the Boltzmann equation for a metal (on r2SCAN's electron-phonon coupling, with PBEsol's spin-orbit correction) run on ordered ZrSn1.5Si0.5 (Pmma) finished: r2SCAN electron mean free path at room temperature, including any spin-orbit correction = 10.6 nm, ρph(300 K) from r2SCAN with any SOC correction = 32.50 μΩ·cm, r2SCAN resistivity of a square wire of width 8 nm at room temperature, including any spin-orbit correction = 46.2 μΩ·cm, electron Drude lifetime τD at room temperature from r2SCAN, with spin–orbit correction if any = 17.2 fs, resistivity anisotropy ρ_max/ρ_min = 4.58, electron-phonon resistivity at room temperature along the direction of highest conductivity = 22.79 μΩ·cm
r2SCAN+rVV10 run on BiIn2S4 (Imma), (011) surface finished: surface formation energy = 0.30 J m⁻²
r2SCAN+U run on Ca2 H6 Ni1 O6 (P21/c) finished: modulus of elasticity in shear = 35 GPa, Young's modulus = 89 GPa
r2SCAN, from the Fermi surface run on TaRu3 (Pm-3m) finished: average plasma frequency ωp = 7.90 eV
r2SCAN run on Bi1 In4 Te3 (I4/mmm) finished: magnetic moment = 0.00 μB/atom
r2SCAN+rVV10 run on F3 Ga1 (R-3c) finished: formation enthalpy = -2.93 eV per atom; vs lab value: formation enthalpy -1160 kJ/mol (298 K, thermochemical tables)
r2SCAN, without spin-orbit coupling, over all directions run on Ga4GeSb2Se (I-4) finished: me* = 0.06 m_e
r2SCANh run on Bi2 O9 Si3 (P63/m) finished: formation enthalpy = -2.46 eV per atom
QSGW run on Ruddlesden-Popper Sr2TiO4 (I4/mmm) finished: Eg^dir (QSGW) = 5.17 eV
r2SCAN run on LiInO2 (I41/amd) finished: mass density = 5.86 g cm⁻³, formation energy with respect to competing phases = -42 meV atom⁻¹, E_coh per atom = 4.36 eV per atom
Boltzmann equation in r2SCAN run on Mg2 O8 Te3 (C2/c) finished: Wigner coherence term as a fraction of the total lattice thermal conductivity at room temperature (r2SCAN, Boltzmann transport) = 12.98 %, lattice thermal conductivity anisotropy ratio κ_max/κ_min at room temperature (BTE, r2SCAN) = 1.41, κ_lat along the lowest-conductivity axis (T = 300 K, BTE, r²SCAN) = 2.79 W m-1 K-1, mean relative phonon linewidth at room temperature (BTE, r2SCAN) = 2.33 %, average lattice thermal conductivity at room temperature (r2SCAN) = 3.22 W m-1 K-1
r2SCAN run on Mn5 Sn7 (I4mm), (3 2 1) surface finished: surface formation energy = 0.76 J m⁻²
r2SCAN+rVV10 run on Rb3 S1 Se2 (P-62m), (10-10) surface finished: surface formation energy = 0.39 J m⁻²
r2SCAN run on TaMnPd6 (P4/mmm) finished: bulk modulus B0 = 181 GPa
r2SCAN+rVV10 run on Ir1 K1 S2 (R-3m) finished: magnetic moment = 0.00 μB/atom
r2SCAN run on HfCrSi (Pnma) finished: site magnetic moment (max.) = 2.52 μ_B, saturation magnetic polarisation Js = 0.00 T, magnitude of the spin polarization at the Fermi level = 0.00 %, min(E_non-FM) − EFM = -218 meV per magnetic atom
HSE06 run on Ca1 Hg1 O4 Zn2 (I-42m) finished: calculated smallest direct gap = 2.05 eV
r2SCANh run on alumotantite (AlTaO4) finished: V/N = 9.9 Å^3/atom; vs lab value: volume 10.06 Å³/atom (diffraction)
r2SCAN run on Cu1 Ni3 O6 (Cmmm), (1 0 0) surface finished: surface formation energy = 1.48 J m⁻²
r2SCAN run on Hf1 Mo1 V1 (Imma), (1 1 0) surface finished: surface formation energy = 2.68 J m⁻²
r2SCAN run on Al4 Co1 Cu3 (P4/mmm) finished: mean linear thermal expansion coefficient at room temperature within the full quasi-harmonic approximation (r2SCAN) = 15.1 ppm/°C, fraction of the positive contribution to thermal expansion canceled by modes with negative Grüneisen parameters at room temperature (r2SCAN) = 0.00 %
r2SCAN run on Ba1 Bi2 Mn2 (P-3m1) finished: V/N = 32.3 Å^3/atom
r2SCAN+rVV10 run on Ba5 In2 Sb6 (Pbam) finished: modulus of elasticity in shear = 22 GPa, Young's modulus = 54 GPa
G0W0 from r2SCAN run on cubic PbHfO3 finished: Nv*K* (holes, G_0W_0) = 4.2, mh* (G0W0, lightest direction) = 1.11 m_e, mh* (G0W0, heaviest direction) = 1.11 m_e, assured hole Fermi-surface complexity factor Nv*K* at the G₀W₀ level = 3.0, assured hole DOS mass mdh from single-shot GW = 1.10 m_e